Simulation summary

Formula & Symmetry & Method & Volume [Å³ per atom] & experimental value \\
\hline
Hg$_3$BeS$_4$ & I-42m & r2SCAN+rVV10 & 22 & - \\
farringtonite Mg3(PO4)2 & P21/c & DFT-r2SCAN & 12 & volume = 10.99 Å³/atom (diffraction) \\
ScZrAu$_4$ & P4/mmm & DFT-r2SCAN & 18 & - \\
RbCu3S2 & P-3m1 & r2SCAN+rVV10 & 24 & - \\